Calculated properties

| crystal | space group | system | theory | remark | result | measured |
|---|---|---|---|---|---|---|
| defect chalcopyrite CdGa2S4 | I-4 | - | PET-OMAD-S (machine-learned potential) | - | V/N 22 Å3/atom | volume = 22.37 Å³/atom (diffraction) |
| K2ThCl4IBr | Cm | - | DD-PBE0 | - | calculated electronic band gap 7.2 eV | - |
| CuPt-ordered Ga₂AsP | - | - | OFR2 | - | V/N 21 Å3/atom | - |
| Ca₂SSe | R3̄m, rhombohedral | (0001)-plane biaxial strain: +0.75% | PBEsol | - | total energy per atom referenced to zero strain 0.785 meV per atom; half-trace of the in-plane stress tensor (compression negative) 0.775 GPa | - |
| SnInCu₆ | Fm3̄m, cubic | - | MS2 | - | E_form 0.0 eV per atom | - |
| Ga₂MgSiN₄ | I4̄2m, tetragonal | (001)-plane biaxial strain: +3% | PET-MAD-S 1.6 (machine-learned potential) | - | V/N 11 Å3/atom | - |
| ScAl3N4 | Amm2 | at 4 GPa | LAK | - | V/N 11 Å3/atom | - |
| AgSiP | R3m, rhombohedral | - | WC | - | calculated electronic band gap 0.7 eV | - |
| SnBa₅S₆ | C2/m, monoclinic | - | HSE06 | - | Ba–neighbour distance averaged over the 6 closest atoms 3.179 Å | - |
| hexagonal vanadium diboride | - | strained +4.5% in shear between [0001] and [11̄00] | PBEsol+DMFT | - | largest lasting magnetic moment of any d shell in the paramagnetic regime 0.138 μ_B; max. instantaneous d moment 1.762 μ_B; mass enhancement m*/m 1.188 | - |
| NiPtO₄ | C2/m, monoclinic | - | rVV10 | doubtful: the gap is so narrow that the bands may be inverted | hole conductivity effective mass (directional harmonic mean) 1.062 m_e | - |
| Sn2GeSi2 | R-3m | +1.6% biaxial strain in the (0001) plane | PBEsol | - | V/N 27 Å3/atom | - |
| Ag₃TiTe₄ | P4̄3m, cubic | - | PBEsol | without LO-TO splitting | ω_max(Γ) 252 cm-1 | - |
| Hf2TaVC4 | Cmmm | - | PET-OMat-S (machine-learned potential) | without LO-TO splitting | ω_max(Γ) 760 cm-1 | - |
| Ga₂ZnPdSr | I4̄m2, tetragonal | - | vdW-DF-cx | - | E_form -0.6 eV per atom | - |
| alpha-N | Pa-3 | - | vdW-DF-cx | without LO-TO splitting | ω_max(Γ) 2259 cm-1 | highest zone-centre phonon = 2328 cm⁻¹ (Raman) |
| AuNbTi | P4/nmm, tetragonal | - | LDA | - | calculated electronic band gap 0.0 eV | - |
| Lu₂LaF₃At₆ | Cm, monoclinic | - | BEEF-vdW | doubtful | CBM effective mass 3.28 m_e | - |
| In₄N₃As | P3m1, trigonal | uniaxial [0001] strain of -3.6%, laterally clamped | HISS | - | total energy per atom referenced to zero strain 16.37 meV per atom; σ (uniaxial, tension positive) -8.267 GPa | - |
| Cd₃MgS₄ | R3m, rhombohedral | (101̄0)-plane biaxial strain: -1.5% | r2SCAN | - | lowest zone-center optical phonon frequency (negative if imaginary) 32.60 cm-1 | - |
| Pb₃CdS₃Se | R3m, rhombohedral | - | optB86b-vdW | - | V/N 25 Å3/atom | - |
| BaGe₂Br₆ | C2/m, monoclinic | - | rVV10 | - | V/N 34 Å3/atom | - |
| ZnRu₃V₂ | P4/mmm, tetragonal | - | r2SCAN+rVV10 | - | V/N 13 Å3/atom | - |
| beryllia | P6₃/m, hexagonal | - | MS-B86bl | - | V/N 8 Å3/atom | BeO (P63mc): volume = 6.90 Å³/atom (diffraction) |